Relaxed structures from a DFT study of Sr on Zr's site in Pb2ZrTiO6 (R3m)

They can include metastable forms and reference structures, such as a clean host or a free molecule. Learned potentials proposed many of the starting structures, and made any amorphous part.

A periodic cell (36 O, 12 Pb, 1 Sr, 6 Ti and 5 Zr atoms), relaxed in HSE06 with forces of up to 0.13 eV/Å left:
60
Lattice="5.7339 -6.621 -4.7477 -2.867 8.2762 -4.7477 5.7339 6.621 4.7477" pbc="T T T"
O 3.161 0.107 -7.636
O 3.538 2.701 -7.603
Ti 2.903 1.63 -6.24
O 4.397 5.619 -5.358
O 5.584 -1.632 -5.277
O 4.376 1.056 -5.3
O 1.523 5.986 -5.25
O 7.27 6.014 -5.32
O 2.55 3.241 -5.228
Pb 5.764 3.365 -4.773
Zr 5.757 0.036 -3.9
Zr 2.922 4.885 -3.944
Zr 8.644 5.043 -3.897
O 3.171 -3.318 -2.851
O 7.154 -0.901 -2.852
O 4.182 -0.74 -2.873
O 0.219 1.808 -2.899
O 6.073 1.875 -2.947
O 4.258 3.787 -2.929
O 1.291 4.415 -2.858
O 6.793 4.715 -2.918
O 3.677 6.596 -2.9
O 1.652 8.394 -2.861
O 6.72 8.392 -2.905
O 4.044 9.382 -2.853
Pb 5.665 -3.224 -2.561
Pb 8.61 1.518 -2.502
Pb 0.051 6.451 -2.491
Pb 2.828 1.68 -2.375
Pb 5.734 6.578 -2.245
Ti 2.894 -1.661 -1.515
Ti 8.599 -1.698 -1.527
Ti -0.029 3.299 -1.47
Ti 5.702 3.265 -1.506
Ti 2.864 8.322 -1.468
O 2.62 -0.114 -0.689
O 1.49 2.727 -0.671
O 8.396 0.082 -0.643
O 4.503 2.313 -0.631
O 7.258 2.726 -0.574
O 5.457 5.006 -0.625
O 7.251 7.13 -0.634
O 4.525 7.649 -0.606
O 4.368 12.234 -0.606
O 10.181 2.341 -0.489
O 1.629 7.256 -0.514
O 2.623 9.899 -0.496
Pb 5.748 -0.075 -0.078
Pb 11.36 -0.011 -0.079
Pb 2.836 4.915 -0.059
Pb 8.625 4.932 -0.066
Pb 5.735 9.97 -0.074
Zr 8.487 1.614 0.835
Zr 5.752 6.656 0.904
Sr 2.828 1.535 1.048
O 7.159 5.484 1.798
O 3.114 3.661 1.901
O 4.174 6.043 1.908
O 4.279 10.637 1.905
Pb 5.752 3.424 2.259

A periodic cell (36 O, 12 Pb, 1 Sr, 6 Ti and 5 Zr atoms, charge -1, net moment 1 μB), relaxed in HSE06 with forces of up to 0.12 eV/Å left:
60
Lattice="5.7339 -6.621 -4.7477 -2.867 8.2762 -4.7477 5.7339 6.621 4.7477" pbc="T T T"
O 3.095 0.072 -7.616
O 3.665 2.652 -7.58
Ti 2.899 1.641 -6.234
O 5.573 -1.642 -5.304
O 4.363 1.005 -5.292
O 2.585 3.272 -5.26
O 4.389 5.645 -5.332
O 1.513 5.96 -5.275
O 7.261 5.991 -5.288
Pb 5.792 3.316 -4.744
Zr 5.749 -0.001 -3.895
Zr 2.914 4.905 -3.917
Zr 8.623 4.993 -3.884
O 3.136 -3.282 -2.867
O 7.152 -0.946 -2.85
O 4.161 -0.757 -2.886
O 0.209 1.797 -2.908
O 6.018 1.796 -2.947
O 4.281 3.833 -2.928
O 1.268 4.383 -2.878
O 6.924 4.392 -2.918
O 3.427 6.624 -2.873
O 6.88 8.626 -2.866
O 4.077 9.31 -2.879
O 1.607 8.477 -2.841
Pb 5.665 -3.273 -2.495
Pb 8.618 1.539 -2.489
Pb 0.04 6.478 -2.473
Pb 2.873 1.672 -2.381
Pb 5.72 6.647 -2.355
Ti 2.883 -1.672 -1.518
Ti 8.603 -1.696 -1.507
Ti -0.017 3.298 -1.492
Ti 5.746 3.297 -1.511
Ti 2.853 8.292 -1.488
O 2.631 -0.11 -0.698
O 4.507 2.311 -0.67
O 1.493 2.728 -0.69
O 8.422 0.065 -0.612
O 7.264 2.69 -0.575
O 5.52 4.968 -0.595
O 7.25 7.202 -0.583
O 4.479 7.608 -0.593
O 4.372 12.232 -0.604
O 10.174 2.338 -0.516
O 1.597 7.241 -0.529
O 2.667 9.888 -0.53
Pb 8.603 4.97 -0.069
Pb 5.744 9.949 -0.073
Pb 5.745 -0.05 -0.049
Pb 11.379 -0.013 -0.038
Pb 2.87 4.949 -0.041
Zr 8.522 1.636 0.834
Zr 5.755 6.654 0.87
Sr 2.852 1.585 0.995
O 7.144 5.484 1.806
O 3.146 3.67 1.922
O 4.168 6.044 1.906
O 4.301 10.608 1.881
Pb 5.762 3.415 2.284

A periodic cell (36 O, 12 Pb, 1 Sr, 6 Ti and 5 Zr atoms, charge +2), relaxed in DD-RSH-CAM:
60
Lattice="5.7339 -6.621 -4.7477 -2.867 8.2762 -4.7477 5.7339 6.621 4.7477" pbc="T T T"
O 3.854 2.422 -7.406
Pb 2.549 4.593 -7.255
Ti 2.943 1.565 -6.125
O 5.819 -1.627 -5.332
O 1.313 5.763 -5.306
O 2.677 3.307 -5.159
O 4.141 5.967 -5.178
O 4.169 0.79 -5.079
O 7.05 5.943 -5.112
Pb 5.878 3.098 -4.808
Pb 0.183 3.228 -4.807
Zr 5.774 -0.028 -3.868
Zr 2.944 4.867 -3.786
Zr 8.645 5.015 -3.834
Sr 0.035 9.694 -3.7
O 1.739 -0.774 -3.012
O 7.091 4.031 -3.014
O 7.008 9.121 -2.954
O 0.186 1.732 -2.862
O 1.269 4.231 -2.871
O 4.413 -0.971 -2.751
O 7.37 -0.826 -2.829
O 5.78 1.729 -2.84
O 2.566 6.767 -2.814
O 8.426 6.632 -2.698
O 4.167 8.886 -2.679
O 4.331 4.072 -2.647
Pb 2.766 1.414 -2.452
Pb 0.188 6.307 -2.455
Pb 5.957 6.736 -2.521
Pb 8.668 1.683 -2.404
Pb 2.372 11.835 -2.123
Ti 2.787 -1.76 -1.616
Ti 5.911 3.46 -1.629
Ti 0.081 3.232 -1.495
Ti 2.979 8.099 -1.452
Ti 8.38 -1.642 -1.401
O 2.489 10.015 -0.876
O 4.06 12.368 -0.807
O 2.924 -0.167 -0.707
O 7.364 2.622 -0.738
O 6.032 5.044 -0.68
O 8.606 0.076 -0.593
O 10.171 2.448 -0.576
O 1.516 2.614 -0.585
O 1.284 7.627 -0.621
O 6.993 7.619 -0.612
Pb 5.417 -0.453 -0.495
O 4.152 7.367 -0.367
O 4.644 2.718 -0.224
Pb 8.718 4.816 -0.121
Pb 11.176 0.148 0.025
Pb 2.819 4.684 0.068
Zr 5.844 6.584 0.8
Zr 8.227 1.593 0.882
O 5.311 2.254 0.921
O 8.604 3.379 1.793
O 4.328 10.697 1.874
O 4.609 5.482 1.955
O 3.012 3.515 2.162

A periodic cell (36 O, 12 Pb, 1 Sr, 6 Ti and 5 Zr atoms), relaxed in DD-RSH-CAM with forces of up to 0.11 eV/Å left:
60
Lattice="5.7339 -6.621 -4.7477 -2.867 8.2762 -4.7477 5.7339 6.621 4.7477" pbc="T T T"
O 3.836 2.291 -7.38
Ti 2.879 1.583 -6.087
O 5.708 -1.604 -5.377
O 1.471 5.747 -5.35
O 4.325 5.807 -5.221
O 7.167 5.979 -5.175
O 4.1 0.753 -5.056
O 2.654 3.257 -5.119
Pb 3.05 -1.682 -4.799
Pb 5.889 3.136 -4.788
Pb 0.188 3.25 -4.793
Pb 8.294 8.273 -4.649
Zr 5.806 -0.038 -3.906
Zr 8.648 4.964 -3.89
Zr 2.957 4.935 -3.847
O 6.977 4.102 -2.967
O 4.393 -1.072 -2.91
O 7.311 -0.868 -2.867
O 5.715 1.716 -2.869
O 1.234 4.3 -2.92
O 2.607 6.833 -2.895
O 6.975 8.953 -2.891
O 4.239 4.016 -2.665
O 8.354 6.572 -2.694
O 4.07 9.052 -2.741
Pb 5.403 -3.385 -2.464
Pb 0.154 6.334 -2.525
Pb 5.972 6.679 -2.478
Pb 8.765 1.522 -2.401
Pb 3.02 1.629 -2.423
Ti 5.91 3.434 -1.567
Ti 2.809 -1.71 -1.511
Ti 8.581 -1.691 -1.456
Ti 0.009 3.253 -1.519
Ti 2.986 8.175 -1.436
O 3.158 -0.114 -0.723
O 7.269 2.604 -0.654
O 1.5 2.707 -0.686
O 1.289 7.59 -0.661
O 2.572 9.95 -0.675
O 8.565 0.069 -0.557
O 6.962 7.514 -0.552
O 10.136 2.435 -0.521
O 4.438 2.539 -0.498
O 5.799 4.965 -0.528
Pb 5.61 -0.293 -0.385
O 4.167 7.436 -0.408
O 4.352 12.448 -0.448
Pb 2.918 4.782 0.046
O 4.991 1.792 0.583
Zr 8.341 1.612 0.892
Zr 5.816 6.588 0.931
Sr 2.678 1.509 0.98
O 8.691 3.341 1.901
O 7.363 5.743 1.892
O 5.815 8.422 1.876
O 4.289 10.688 1.924
O 3.139 3.579 2.028
O 4.298 5.902 2.013
Pb 5.562 3.404 2.313

A periodic cell (36 O, 12 Pb, 1 Sr, 6 Ti and 5 Zr atoms, charge -2), relaxed in DD-RSH-CAM:
60
Lattice="5.7339 -6.621 -4.7477 -2.867 8.2762 -4.7477 5.7339 6.621 4.7477" pbc="T T T"
O 3.879 2.459 -7.526
Pb 2.734 4.86 -7.141
Ti 2.92 1.62 -6.224
O 5.684 -1.631 -5.357
O 1.452 5.805 -5.364
O 4.309 0.87 -5.283
O 2.703 3.293 -5.306
O 4.32 5.756 -5.324
O 7.228 5.923 -5.307
Pb 0.027 3.364 -4.775
Pb 5.788 3.259 -4.707
Pb 2.833 8.246 -4.681
Pb 8.501 8.268 -4.659
Zr 5.731 -0.038 -3.876
Zr 2.909 4.937 -3.888
Zr 8.611 4.972 -3.862
O 5.854 1.747 -2.968
O 4.195 -0.905 -2.937
O 4.376 3.988 -2.942
O 7.05 4.124 -2.938
O 1.271 4.254 -2.939
O 2.985 6.626 -2.872
O 7.073 8.935 -2.889
O 4.215 9.047 -2.875
O 7.237 -0.835 -2.847
O 8.605 6.682 -2.846
O 1.649 8.785 -2.784
Pb 8.601 1.531 -2.437
Pb 0.168 6.517 -2.404
Pb 5.72 6.744 -2.418
Pb 2.915 1.693 -2.339
Ti 2.868 -1.672 -1.55
Ti 8.564 -1.685 -1.496
Ti -0.032 3.303 -1.537
Ti 5.768 3.343 -1.514
Ti 2.853 8.317 -1.488
O 1.421 2.61 -0.768
O 2.836 -0.093 -0.745
O 4.429 2.421 -0.744
O 8.549 0.057 -0.608
O 10.085 2.444 -0.579
O 7.201 2.554 -0.597
O 5.671 4.941 -0.575
O 1.513 7.328 -0.552
O 7.174 7.358 -0.589
O 4.368 7.457 -0.607
O 4.315 12.344 -0.615
O 2.805 9.911 -0.548
Pb 2.92 5.047 0.044
Pb 8.584 4.96 -0.036
Zr 8.543 1.648 0.83
Zr 5.762 6.681 0.837
Sr 2.842 1.662 0.937
O 8.701 3.378 1.828
O 7.183 5.589 1.809
O 5.774 8.441 1.796
O 4.368 10.72 1.846
O 3.04 3.693 1.946
O 4.208 5.958 1.873
Pb 5.704 3.484 2.358

A periodic cell (36 O, 12 Pb, 1 Sr, 6 Ti and 5 Zr atoms, charge -1, net moment 1 μB), relaxed in DD-RSH-CAM with forces of up to 0.13 eV/Å left:
60
Lattice="5.7339 -6.621 -4.7477 -2.867 8.2762 -4.7477 5.7339 6.621 4.7477" pbc="T T T"
O 3.929 2.544 -7.542
Ti 2.905 1.66 -6.245
O 5.716 -1.657 -5.303
O 4.287 0.863 -5.314
O 2.777 3.299 -5.264
O 4.232 5.893 -5.284
O 7.117 5.865 -5.261
O 1.374 5.858 -5.233
Pb 0.033 3.31 -4.739
Pb 5.795 3.322 -4.699
Zr 2.884 4.896 -3.951
Zr 5.67 0.006 -3.902
Zr 8.617 4.98 -3.91
O 5.829 1.793 -2.968
O 4.14 -0.875 -2.881
O 4.4 4.1 -2.949
O 7.072 4.137 -2.932
O 1.312 4.215 -2.882
O 8.628 6.704 -2.873
O 1.689 8.351 -2.865
O 4.19 9.118 -2.902
O 7.164 -0.737 -2.831
O 2.989 6.684 -2.805
O 7.087 8.924 -2.804
Pb 6.033 -3.356 -2.512
Pb 8.407 1.57 -2.449
Pb 0.054 6.39 -2.449
Pb 5.868 6.726 -2.41
Pb 2.829 1.686 -2.298
Ti 2.952 -1.664 -1.519
Ti 8.668 -1.657 -1.488
Ti -0.055 3.261 -1.488
Ti 5.741 3.373 -1.517
Ti 2.898 8.242 -1.405
O 4.375 2.502 -0.756
O 2.653 -0.083 -0.704
O 8.461 0.058 -0.572
O 1.369 2.548 -0.644
O 7.173 2.533 -0.611
O 5.731 4.962 -0.565
O 7.182 7.37 -0.554
O 4.377 7.471 -0.567
O 2.777 9.889 -0.578
O 4.272 12.342 -0.621
O 10.068 2.465 -0.521
O 1.547 7.335 -0.467
Pb 5.981 -0.079 -0.105
Pb 0.151 0.046 0.024
Pb 2.757 5.005 0.05
Pb 8.504 4.995 -0.037
Zr 8.648 1.637 0.87
Zr 5.691 6.644 0.871
Sr 3.085 1.593 1
O 7.128 5.61 1.81
O 8.472 3.397 1.863
O 4.147 5.828 1.905
O 5.769 8.412 1.855
O 4.387 10.744 1.85
O 2.628 3.631 1.99
Pb 6.073 3.391 2.238

A periodic cell (36 O, 12 Pb, 1 Sr, 6 Ti and 5 Zr atoms, charge +1, net moment 1 μB), relaxed in DD-RSH-CAM with forces of up to 0.11 eV/Å left:
60
Lattice="5.7339 -6.621 -4.7477 -2.867 8.2762 -4.7477 5.7339 6.621 4.7477" pbc="T T T"
O 3.783 2.42 -7.397
Pb 2.547 4.629 -7.228
Ti 2.905 1.549 -6.11
O 5.821 -1.618 -5.325
O 1.447 5.784 -5.327
O 2.648 3.285 -5.155
O 4.279 5.883 -5.2
O 7.178 5.949 -5.209
O 4.172 0.801 -5.106
Pb 2.98 -1.763 -4.779
Pb 5.962 3.132 -4.828
Pb 0.195 3.215 -4.774
Pb 8.265 8.348 -4.684
Zr 5.746 -0.009 -3.882
Zr 8.706 4.986 -3.858
Zr 2.979 4.874 -3.808
O 7.025 4.191 -2.979
O 0.149 1.767 -2.85
O 5.865 1.783 -2.903
O 1.276 4.26 -2.883
O 2.628 6.784 -2.878
O 6.952 9.056 -2.894
O 4.346 -0.959 -2.846
O 7.312 -0.796 -2.835
O 4.325 4.038 -2.674
O 8.388 6.643 -2.717
O 4.038 9.036 -2.732
Pb 0.231 6.315 -2.496
Pb 5.972 6.717 -2.486
Pb 2.703 1.457 -2.42
Pb 8.636 1.531 -2.406
Ti 5.942 3.491 -1.671
Ti 2.833 -1.72 -1.522
Ti 8.572 -1.7 -1.479
Ti 0.002 3.243 -1.483
Ti 2.99 8.173 -1.417
O 3.029 -0.118 -0.704
O 7.328 2.655 -0.703
O 1.297 7.599 -0.685
O 8.563 0.075 -0.55
O 1.496 2.624 -0.633
O 5.843 4.968 -0.557
O 2.612 9.934 -0.613
Pb 5.633 -0.526 -0.454
O 4.523 2.502 -0.485
O 10.155 2.461 -0.495
O 6.997 7.535 -0.547
O 4.3 12.412 -0.532
O 4.191 7.421 -0.405
Pb 2.724 4.767 0.06
O 5.098 1.864 0.489
Zr 8.259 1.615 0.881
Zr 5.743 6.563 0.879
Sr 2.761 1.443 1.035
O 8.63 3.38 1.858
O 7.328 5.768 1.875
O 3.012 3.563 2.031
O 4.325 5.816 2.032
O 4.337 10.712 1.965
Pb 5.594 3.552 2.45

A periodic cell (36 O, 12 Pb, 1 Sr, 6 Ti and 5 Zr atoms, charge +2), relaxed in DD-RSH-CAM with forces of up to 0.15 eV/Å left:
60
Lattice="5.7339 -6.621 -4.7477 -2.867 8.2762 -4.7477 5.7339 6.621 4.7477" pbc="T T T"
O 1.693 2.621 -7.564
O 4.105 1.806 -7.525
Ti 2.855 1.735 -6.147
O 7.033 5.522 -5.399
O 1.362 5.641 -5.254
O 4.204 6.055 -5.299
O 5.886 -1.685 -5.184
O 4.114 0.614 -5.224
O 3.13 3.257 -5.187
Pb 5.668 3.35 -4.788
Zr 5.669 0.131 -3.897
Zr 8.603 4.828 -3.933
Zr 2.839 5.018 -3.87
O 4.804 4.66 -2.954
O 8.084 -2.764 -2.867
O 7.502 -0.035 -2.912
O 5.343 1.912 -2.95
O 7.544 3.376 -2.901
O 7.724 6.363 -2.871
O 4.751 8.354 -2.945
O 2.121 9.223 -2.853
O 4.427 -1.043 -2.806
O 1.424 3.908 -2.828
O -1.252 4.418 -2.832
O 2.634 6.655 -2.835
Pb 5.694 -3.117 -2.456
Pb -0.045 6.587 -2.512
Pb 2.824 1.614 -2.319
Pb 8.64 1.635 -2.233
Pb 5.734 6.565 -2.231
Ti 2.861 -1.68 -1.46
Ti 8.667 -1.7 -1.492
Ti 5.765 3.231 -1.492
Ti -0.017 3.433 -1.48
Ti 2.816 8.216 -1.516
O 8.911 0.096 -0.69
O 1.096 2.265 -0.689
O 4.258 2.792 -0.696
O 4.28 7.093 -0.681
O 2.998 -0.12 -0.621
O 9.805 2.666 -0.64
O 6.046 4.965 -0.643
O 6.989 7.609 -0.552
O 1.312 7.667 -0.638
O 3.23 9.844 -0.563
O 7.028 2.224 -0.54
O 4.228 12.513 -0.493
Pb 5.799 -0.056 -0.064
Pb 2.861 5.017 -0.064
Pb 8.589 4.992 -0.054
Pb 5.702 9.918 -0.068
Pb 0.092 0.007 -0.036
Zr 8.736 1.58 0.928
Zr 5.7 6.568 0.912
Sr 2.875 1.687 1.061
O 4.347 5.487 1.836
O 4.993 8.315 1.785
O 8.404 3.286 1.931
O 7.316 5.844 1.892
Pb 5.876 3.307 2.273

A periodic cell (36 O, 12 Pb, 1 Sr, 6 Ti and 5 Zr atoms), relaxed in DD-RSH-CAM with forces of up to 0.12 eV/Å left:
60
Lattice="5.7339 -6.621 -4.7477 -2.867 8.2762 -4.7477 5.7339 6.621 4.7477" pbc="T T T"
O 3.131 0.111 -7.628
O 3.54 2.672 -7.576
Ti 2.907 1.612 -6.218
O 4.393 5.638 -5.377
O 5.614 -1.632 -5.295
O 4.369 1.031 -5.299
O 1.516 5.941 -5.275
O 7.262 6.017 -5.334
O 2.579 3.236 -5.235
Pb 0.019 3.357 -4.788
Pb 2.871 8.195 -4.762
Pb 5.768 3.361 -4.744
Zr 5.756 0.025 -3.896
Zr 2.943 4.879 -3.945
Zr 8.642 5.054 -3.893
O 3.127 -3.315 -2.882
O 7.178 -0.881 -2.861
O 4.198 -0.798 -2.898
O 0.177 1.821 -2.912
O 6.047 1.867 -2.948
O 4.286 3.807 -2.942
O 1.308 4.4 -2.881
O 6.799 4.72 -2.942
O 3.698 6.588 -2.921
O 6.703 8.375 -2.938
O 1.665 8.41 -2.828
O 4.046 9.351 -2.849
Pb 5.665 -3.235 -2.518
Pb 8.588 1.487 -2.481
Pb 0.065 6.431 -2.457
Pb 2.824 1.687 -2.328
Pb 5.732 6.584 -2.246
Ti 2.904 -1.667 -1.53
Ti 8.595 -1.693 -1.533
Ti -0.047 3.296 -1.481
Ti 5.702 3.275 -1.521
Ti 2.873 8.333 -1.445
O 2.692 -0.121 -0.706
O 8.407 0.088 -0.658
O 4.484 2.359 -0.654
O 1.461 2.699 -0.695
O 5.489 5.024 -0.657
O 7.225 7.158 -0.652
O 7.23 2.703 -0.582
O 4.521 7.625 -0.627
O 4.357 12.264 -0.619
O 10.157 2.37 -0.506
O 1.624 7.275 -0.508
O 2.651 9.904 -0.497
Pb 11.337 -0.018 -0.019
Pb 2.839 4.92 -0.034
Pb 8.625 4.925 -0.035
Zr 8.464 1.61 0.831
Zr 5.754 6.669 0.902
Sr 2.826 1.535 1.056
O 7.171 5.512 1.791
O 3.078 3.676 1.907
O 4.178 6.025 1.882
O 4.317 10.686 1.879
Pb 5.762 3.452 2.302

A periodic cell (36 O, 12 Pb, 1 Sr, 6 Ti and 5 Zr atoms, charge -1, net moment 1 μB), relaxed in DD-RSH-CAM:
60
Lattice="5.7339 -6.621 -4.7477 -2.867 8.2762 -4.7477 5.7339 6.621 4.7477" pbc="T T T"
O 3.687 2.595 -7.561
Ti 2.908 1.622 -6.213
O 5.628 -1.645 -5.328
O 4.345 0.941 -5.3
O 2.639 3.28 -5.277
O 4.36 5.693 -5.348
O 1.499 5.895 -5.308
O 7.241 5.961 -5.295
Pb 0.034 3.356 -4.779
Pb 5.811 3.291 -4.721
Pb 2.861 8.223 -4.731
Pb 8.478 8.24 -4.705
Zr 5.747 -0.015 -3.888
Zr 2.931 4.899 -3.912
Zr 8.617 4.978 -3.863
O 4.346 3.898 -2.955
O 6.999 4.235 -2.951
O 3.061 -3.278 -2.891
O 4.191 -0.856 -2.924
O 7.201 -0.889 -2.856
O 0.13 1.817 -2.92
O 5.942 1.766 -2.941
O 1.3 4.342 -2.896
O 3.38 6.631 -2.88
O 8.75 6.683 -2.851
O 6.891 8.647 -2.89
O 4.112 9.228 -2.882
O 1.619 8.533 -2.822
Pb 8.582 1.492 -2.471
Pb 5.671 -3.296 -2.436
Pb 0.05 6.439 -2.435
Pb 2.892 1.699 -2.32
Pb 5.663 6.738 -2.31
Ti 2.894 -1.672 -1.537
Ti 8.592 -1.701 -1.509
Ti -0.033 3.28 -1.5
Ti 5.755 3.319 -1.535
Ti 2.842 8.308 -1.483
O 2.752 -0.101 -0.736
O 4.46 2.408 -0.699
O 1.461 2.67 -0.72
O 5.598 5.015 -0.665
O 8.464 0.066 -0.629
O 7.223 2.639 -0.584
O 7.22 7.284 -0.577
O 4.456 7.587 -0.607
O 2.719 9.906 -0.562
O 4.347 12.288 -0.625
O 10.133 2.379 -0.536
O 1.581 7.274 -0.529
Pb 2.883 4.961 0.011
Pb 8.601 4.967 -0.044
Zr 8.497 1.657 0.818
Zr 5.769 6.675 0.875
Sr 2.841 1.585 1.001
O 7.169 5.528 1.795
O 3.061 3.669 1.935
O 4.188 5.991 1.873
O 4.37 10.689 1.857
Pb 5.771 3.444 2.34

A periodic cell (36 O, 12 Pb, 1 Sr, 6 Ti and 5 Zr atoms, charge -2), relaxed in HSE06 with forces of up to 0.18 eV/Å left:
60
Lattice="5.7339 -6.621 -4.7477 -2.867 8.2762 -4.7477 5.7339 6.621 4.7477" pbc="T T T"
O 3.834 2.557 -7.546
Ti 2.908 1.648 -6.229
O 5.599 -1.633 -5.331
O 4.347 0.943 -5.285
O 2.65 3.307 -5.293
O 4.362 5.699 -5.321
O 1.495 5.902 -5.32
O 7.255 5.96 -5.287
Pb 0.026 3.328 -4.791
Pb 5.788 3.289 -4.731
Pb 2.878 8.227 -4.718
Pb 8.528 8.29 -4.719
Zr 5.726 -0.024 -3.88
Zr 2.906 4.939 -3.884
Zr 8.623 4.977 -3.875
O 3.044 -3.238 -2.889
O 4.147 -0.803 -2.907
O 5.946 1.75 -2.95
O 0.157 1.799 -2.92
O 4.348 3.928 -2.934
O 7.031 4.199 -2.931
O 1.261 4.314 -2.909
O 3.131 6.632 -2.869
O 7.039 8.869 -2.855
O 4.149 9.167 -2.873
O 7.173 -0.923 -2.841
O 8.706 6.688 -2.844
O 1.595 8.659 -2.789
Pb 8.567 1.594 -2.458
Pb 5.664 -3.373 -2.425
Pb 2.865 1.674 -2.378
Pb 0.121 6.551 -2.424
Pb 5.735 6.68 -2.442
Ti 2.883 -1.678 -1.528
Ti 8.596 -1.679 -1.502
Ti -0.028 3.318 -1.512
Ti 5.76 3.326 -1.512
Ti 2.852 8.298 -1.486
O 2.675 -0.088 -0.734
O 4.479 2.35 -0.724
O 1.47 2.702 -0.727
O 8.464 0.058 -0.583
O 7.249 2.622 -0.582
O 5.605 4.942 -0.566
O 7.229 7.3 -0.557
O 4.411 7.527 -0.593
O 4.352 12.279 -0.599
O 10.135 2.384 -0.545
O 1.544 7.258 -0.535
O 2.743 9.895 -0.538
Pb 2.884 5.02 0.002
Pb 8.568 4.976 -0.046
Zr 5.737 6.663 0.848
Sr 2.87 1.649 0.933
Zr 8.566 1.649 0.851
O 7.135 5.522 1.814
O 3.121 3.682 1.94
O 4.167 6.012 1.907
O 4.326 10.626 1.862
Pb 5.754 3.448 2.315

A periodic cell (36 O, 12 Pb, 6 Ti and 6 Zr atoms), relaxed in DD-RSH-CAM with forces of up to 0.13 eV/Å left:
60
Lattice="5.7339 -6.621 -4.7477 -2.867 8.2762 -4.7477 5.7339 6.621 4.7477" pbc="T T T"
O 4.186 2.471 -7.628
Pb 2.797 4.9 -7.158
Ti 2.909 1.635 -6.238
O 2.836 3.313 -5.351
O 5.738 -1.653 -5.344
O 4.287 0.851 -5.31
O 1.418 5.8 -5.341
O 4.315 5.792 -5.326
O 7.171 5.816 -5.341
Pb 2.864 -1.647 -4.732
Pb 0.016 3.349 -4.733
Pb 5.78 3.285 -4.733
Pb 2.834 8.279 -4.727
Pb 8.573 8.287 -4.731
Zr 5.738 -0.02 -3.871
Zr 2.899 4.958 -3.875
Zr 8.608 4.971 -3.852
O 4.208 -0.865 -2.887
O 7.273 -0.856 -2.889
O 5.778 1.742 -2.903
O 4.368 4.038 -2.885
O 1.341 4.129 -2.905
O 7.076 4.099 -2.888
O 2.824 6.707 -2.896
O 8.592 6.733 -2.89
O 4.221 9.024 -2.886
O 7.216 9.041 -2.898
O 1.51 9.056 -2.884
Pb 8.554 1.597 -2.406
Pb 2.913 1.711 -2.386
Pb 0.12 6.553 -2.415
Pb 5.775 6.718 -2.394
Ti 8.579 -1.671 -1.49
Ti 2.869 -1.636 -1.486
Ti -0.008 3.286 -1.488
Ti 5.746 3.34 -1.489
Ti 2.874 8.307 -1.488
O 2.867 -0.006 -0.578
O 8.596 0.004 -0.606
O 1.439 2.501 -0.591
O 4.315 2.472 -0.593
O 7.17 2.491 -0.593
O 10.064 2.485 -0.573
O 5.727 4.95 -0.58
O 1.449 7.448 -0.589
O 7.173 7.44 -0.597
O 4.295 7.455 -0.594
O 2.846 9.927 -0.574
O 4.308 12.414 -0.589
Pb 2.893 4.983 0.014
Zr 2.86 1.661 0.895
Zr 8.578 1.661 0.87
Zr 5.746 6.647 0.88
O 8.633 3.405 1.849
O 2.887 3.422 1.862
O 7.233 5.713 1.856
O 4.237 5.751 1.851
O 5.748 8.395 1.859
O 4.39 10.725 1.859
Pb 5.716 3.41 2.352
